Simulation summary

compound, space group, system, experiment, method, remark, result
Zr2V3Ru, P63/mmc, "(10-10) surface, 9.0 Å film", -, PBEsol, -, surface energy 2.50 J/m²
WV2O5N, No. 7, dopants far apart, -, BLYP, doubtful: it includes the strain energy of another functional's geometry, pair binding energy (negative = bound) -0.016 eV
Ti3WIr2, -, "thin film exposing the (110) face, ~9 Å thick ({110} of the parent cubic lattice)", -, HSE03, -, calculated electronic band gap 0.00 eV
cobalt(II) tellurite(001), No. 62, 10.5 Å thin film, -, PBEsol, not the ground state, VBM depth below vacuum 4.53 eV
TlInF3(010), No. 12, 8.7 Å thin film, -, r2SCAN, -, average nearest-neighbour interatomic distance 2.184 angstrom; film thickness measured between the outermost atomic centers 6.968 angstrom; smallest interatomic separation 2.080 angstrom
strontium monotelluride(10-10), No. 194, 11.9 Å thin film, SrTe (Fm-3m): electron affinity = 2.4 eV (temperature dependence of conductivity and thermionic emission), PBEsol, -, electron affinity χ 3.41 eV
CaAuAs(11-20), No. 186, 4.4 Å thin film, -, TM, -, VBM depth below vacuum 4.11 eV
strontium hafnium oxide, No. 63, "Ir substituting for Sr (Ir(Sr)) (4-fold site), 1-in-8 replacement", "undoped SrHfO3 (cubic perovskite, Pm-3m): band gap = 6.1 eV", HSE06, -, calculated max. energy gap near E_F 2.763 eV; calculated energy gap between occupied and unoccupied states 2.763 eV; total spin moment m_s of the cell 3 Bohr magnetons
ordered ZnSe0.5Te0.5, No. 156, "Sb substituting for Te (Sb(Te)) (site 3 of 4), 1-in-12 replacement", -, SevenNet-0+D3(BJ) (machine-learned potential), -, ΔE_sub 0.92 eV
Y4Ga2Sn3Ge, Cm, -, -, r2SCAN, -, calculated density 6.246 g/cc; average nearest-neighbour interatomic distance 2.906 angstrom; cell parameter a 7.868 angstrom; b 8.867 angstrom; c 7.879 angstrom; angle between the a and c axes of the conventional cell 116.7 deg
cesium tribromocuprate(II), No. 139, "(100) surface, 14.6 Å thin film", -, HSE06, -, VBM depth below vacuum 6.60 eV
ZnInPS, R3m, -, -, HISS, -, calculated electronic band gap 2.07 eV